crystal; symmetry; case; functional; remark; result; observed
Ti₃S₂Te₄; P3m1, no. 156; -; rVV10; -; lowest zone-center optical phonon frequency (negative if imaginary) 20.01 cm-1; -
Rb₂K₂Ag₂AsP; Pm, no. 6; -; N12; -; bulk modulus 20 GPa; -
Bi₂Te₃; C2/m, no. 12; -; r2SCAN+D3(BJ); -; "lattice parameter along the a axis 7.610 angstrom; unit-cell parameter b 4.391 angstrom; c-axis length 10.78 angstrom; crystal density 7.598 g/cm³; average nearest-neighbor distance 3.097 angstrom; average distance d_avg from Bi to the 6 nearest atoms 3.157 angstrom"; Bi2Te3 (tetradymite, R-3m): density 7.73 g/cm³
Ru₂NiAl₃; P3̄m1, no. 164; at 2.5 gigapascals; PET-OMat-S (machine-learned potential); -; lowest zone-center optical phonon frequency (negative if imaginary) 185.1 cm-1; -
Ag₄Al₃; Immm, no. 71; -; HISS; -; mean atomic volume 17 Å³/atom; -
BaSrSn₂Se₆; Amm2, no. 38; -; MACE-MPA-0 (machine-learned potential); -; heat of formation -1.0 eV atom⁻¹; -
CsMgSb; P4/nmm, no. 129; -; DFT (r2SCAN); -; hole eff. mass (directional harmonic avg.) 0.547 mₑ; -
Hg₄Se₃S; Amm2, no. 38; -3% [010] uniaxial strain; DFT (r2SCAN); -; theoretical Eg 0.0 eV; -
Mo₃Pb; Pm3̄n, no. 223; in the Mo₃Sn lattice; hybrid DFT (HSE06); -; lowest zone-center optical phonon frequency (negative if imaginary) 82.60 cm-1; -
Co₂TaSi₂; I4/mmm, no. 139; -; AM05; -; mean atomic volume 12 Å³/atom; -
CoNiGeSi; Pmn21; on the lattice of IrNiGeSi; MS-PBEl; doubtful; electronic density of states near the Fermi level (within about 0.2 eV) 0.273 states/eV per atom; -
α-Sn; Fd-3m; -1% uniaxial strain along [110]; DFT (PBEsol); -; mean atomic volume 35 Å³/atom; unstrained Sn (Fd-3m): volume 34.19 Å³/atom (diffraction)